DFT results

[B3LYP] tetragonal TlGaTe₂ (thallium gallium ditelluride) (I4/mcm): unit cell dimension a = 8.943 angstrom, length of lattice vector c = 7.062 angstrom; vs expt.: a = 8.43, c = 6.858 Å (TlSe type, 298 K, X-ray powder diffraction)
[r2SCAN-L] orthorhombic MoI₂ (molybdenum(II) iodide) (Cmce): unit cell dimension a = 16.577 angstrom, length of lattice vector b = 12.804 angstrom, length of lattice vector c = 12.800 angstrom; vs expt.: a = 15.803, b = 12.562, c = 12.562 Å (diffraction, on the paper's own axes)
[DFT (r2SCAN)] bcc elemental lithium: unit cell dimension a = 3.477 angstrom; vs expt.: a = 3.51 Å (298 K)
[revPBE] Tb3Fe5O12 (Ia-3d): unit cell dimension a = 12.545 angstrom; vs expt.: a = 12.436 Å (garnet, 298 K)